Calculated properties

| Compound | Symmetry | Theory | Remark | Result | experiment |
|---|---|---|---|---|---|
| ScTiSi2 | Amm2 | r2SCAN meta-GGA | - | calculated band gap 0.00 eV | - |
| YScSbF | I4/mmm | r²SCAN+rVV10 | the magnetic order is undecided | largest atomic moment 0.45 μB; magnetisation 0.08 T; size of the spin polarisation at Fermi level 55 %; lead of parallel spins over the best other order -0.2 meV per magnetic atom | - |
| Na₂FeSiS₄ | I-4 | r2SCAN meta-GGA | - | net magnetic moment 0.00 μB/atom | - |
| AuBr | P4₂/ncm | r²SCAN with spin-orbit coupling | - | spin splitting at the valence edge in r2SCAN 0.000 meV; Rashba coefficient of the valence edge in r2SCAN 0.00 eV Å; spin splitting at the conduction edge in r2SCAN 0.000 meV; Rashba coefficient of the conduction edge in r2SCAN 0.00 eV Å; valley splitting of the valence edge in r2SCAN 0.000 meV | - |
| LiCr₂O₄ | Imma | r2SCAN meta-GGA | - | density 4.73 g/cm³; cohesive energy 5.08 eV/atom; states at Fermi level 0.385 per eV per atom | - |
| CdZn₂F₆ | R-3 | r²SCAN+rVV10 | - | calculated band gap 4.13 eV | - |
| Sc₄OsSnBi₂ | P4/mmm | r2SCAN meta-GGA | the magnetic order is undecided | net magnetic moment 0.00 μB/atom | - |
| CrRuO₄ | P2₁/m | r²SCAN+U | - | net magnetic moment 0.00 μB/atom | - |
| Bi₂S₃ | R-3m | HSE06+D3 | - | formation energy -0.39 eV/atom | Bi2S3 (Pnma): formation enthalpy = -143 kJ/mol (298 K) |
| TiMnOsSi | F-43m | DFT (PBE) | - | density 10.25 g/cm³; energy above competing phases 68 meV/atom; cohesive energy 6.08 eV/atom; states at Fermi level 0.74 per eV per atom | - |
| Rh₃PS₄ | Cc | HSE06 hybrid DFT | - | calculated least direct gap 1.46 eV | - |
| LiSrCa | I4mm | r2SCAN meta-GGA | - | density 1.85 g/cm³; energy above competing phases 29 meV/atom; cohesive energy 1.80 eV/atom; states at Fermi level 0.94 per eV per atom | - |
| Li₆AsF₃ | P4/nmm | r2SCAN meta-GGA | - | formation energy -2.11 eV/atom | - |
| MnRuO₄ | Cmmm | r²SCAN+U | - | volume 10.0 Å³/atom | - |
| BaNd₂PtO₅ | P4/mbm | HSE06 hybrid DFT | - | volume 15.1 Å³/atom | BaNd2PtO5 (P-4b2): volume = 15.00 Å³/atom (diffraction) |
| LaNi8 | R3m | r2SCAN meta-GGA | - | formation energy -0.07 eV/atom | - |